r2SCAN+rVV10 run on tetradymite (Bi₂Te₂S) (R3̄m, #166) finished: density of states effective mass for electrons = 0.13 mₑ, conduction band effective density of states Nc at 300 K = 1.1e+18 cm⁻³, spacing of the two lowest CBs = 0.71 eV, effective mass (holes) = 0.28 mₑ, hole density-of-states effective mass = 0.25 mₑ, NV (300 K) = 3.2e+18 cm⁻³
r2SCAN+U+rVV10 run on Rb₃CaCr₂Br₉ (P3̄m1, #164) finished: magnetic moment = 0.53 μ_B/atom
HSE06 run on La2ScInO6 (P21/c) finished: computed electronic band gap = 5.94 eV
r2SCAN+rVV10 run on RaLa₂ZnS₅ (I4/mcm, #140) finished: formation energy from the elements = -2.19 eV/atom
r2SCAN run on Nb₁₄PtGa (Cmmm, #65) finished: elastic constant C11 = 244 GPa, elastic constant C12 = 156 GPa, elastic constant C13 = 141 GPa, elastic constant C22 = 245 GPa, elastic constant C23 = 151 GPa, elastic constant C33 = 258 GPa
r2SCAN shifted to the HSE06 gap run on K2NaNpO5 (Immm) finished: long-wavelength refractive index = 1.83, clamped-ion dielectric permittivity ε(∞) = 3.35, refractive index n (λ = 589 nm) = 1.89, long-wavelength birefringence = 0.041, refractive-index anisotropy at 589 nm = 0.025, Abbe's number = 20
r2SCAN run on Y₃TiPt₁₂ (P4/mmm, #123) finished: 4d orbital population per Y atom (occupied states) = 2.2, occupied Y 4d band center relative to the Fermi level = -3.39 eV, 3d orbital population per Ti atom (occupied states) = 2.7, occupied Ti 3d band center relative to the Fermi level = -2.96 eV, 5d orbital population per Pt atom (occupied states) = 9.0, occupied Pt 5d band center relative to the Fermi level = -3.21 eV
r2SCAN run on Hf₅AuSb₃ (P6₃/mcm, #193) finished: interband ε2 averaged over 800–2500 nm = 41
r2SCAN run on Ta₃Rh₂Ir (P4/mmm, #123) finished: shortest Ta–Rh distance = 2.78 Å, shortest Ta–Ir distance = 2.79 Å
r2SCAN shifted to the HSE06 gap run on La3Ga5NbO14 (C2) finished: long-wavelength refractive index = 1.97, clamped-ion dielectric permittivity ε(∞) = 3.88, refractive index n (λ = 589 nm) = 2.14, long-wavelength birefringence = 0.108, refractive-index anisotropy at 589 nm = 0.437, direct absorption onset at α = 1 μm⁻¹ = 2.23 eV
r2SCAN run on BaNi₂P₃ (Cmcm, #63) finished: wavelength of the reflectance dip = 420 nm, minimum reflectance of the dip = 27 %
r2SCAN+rVV10 run on AuTe₂F (Cm, #8) finished: CIE L* = 73, a* = -2, b* = -1, C* = 2
r2SCAN run on Mg4PtGa3 (Pmm2) finished: ρλ along the worst axis = 29.9 ×10⁻¹⁶ Ω m²
r2SCAN shifted to the HSE06 gap run on Th₂PuO₆ (P3̄m1, #164) finished: long-wavelength refractive index = 2.11, clamped-ion dielectric permittivity ε(∞) = 4.44, refractive index n (λ = 589 nm) = 2.15, long-wavelength birefringence = 0.040, refractive-index anisotropy at 589 nm = 0.053, Abbe's number = 31
r2SCAN run on Sc₃Cu₇Zn₂ (R3̄m, #166) finished: wavelength of the reflectance dip = 450 nm, minimum reflectance of the dip = 41 %
r2SCAN run on LiTa3O8 (C2/c) finished: V/N = 11.5 Å3/atom; vs measured: volume = 11.41 Å³/atom (diffraction)
r2SCAN run on Zr₂PdN (Cmcm, #63) finished: spectral reflectance R(λ) at 450 nm = 46 %, spectral reflectance R(λ) at 550 nm = 53 %, spectral reflectance R(λ) at 633 nm = 57 %, spectral reflectance R(λ) at 650 nm = 57 %
r2SCAN shifted to the HSE06 gap run on TlSr3RhO6 (R-3c) finished: long-wavelength refractive index = 2.25, clamped-ion dielectric permittivity ε(∞) = 5.08, refractive index n (λ = 589 nm) = 2.42, long-wavelength birefringence = 0.366, refractive-index anisotropy at 589 nm = 0.554, direct absorption onset at α = 1 μm⁻¹ = 2.71 eV
r2SCAN run on Sr3Ni4Sn4 (Immm) finished: 3d orbital population per Ni atom (occupied states) = 9.0, occupied Ni 3d band center relative to the Fermi level = -1.46 eV, 5s orbital population per Sn atom (occupied states) = 1.6, occupied Sn 5s band center relative to the Fermi level = -7.53 eV, 5p orbital population per Sn atom (occupied states) = 3.4, occupied Sn 5p band center relative to the Fermi level = -2.40 eV
r2SCAN shifted to the HSE06 gap run on HgP2H4 (Cc) finished: refractive index at 589 nm approximately along c* = 2.09, index of refraction for b-polarized light (589 nm) = 2.11, index of refraction at 6° to the a-axis for a wavelength of 589 nm = 2.36
r2SCAN run on Ti₂FeB₂ (Cmmm, #65) finished: mean Ti Bader volume = 8.9 Å³, mean Fe Bader volume = 15.0 Å³, mean B Bader volume = 9.7 Å³
r2SCAN+U+rVV10 run on AgPb₂MnCl₈ (P2/m, #10) finished: density of states at the Fermi level with spin-orbit coupling = 0.34 per eV per atom
r2SCAN run on YZr₄Zn₅ (P4/mmm, #123) finished: V/N = 19.1 Å3/atom
r2SCAN run on FrKHfO₃ (Cmcm, #63) finished: electron effective mass along the b axis = 0.35 mₑ, me*[100] = 0.42 mₑ, electron effective mass along the c axis = 0.44 mₑ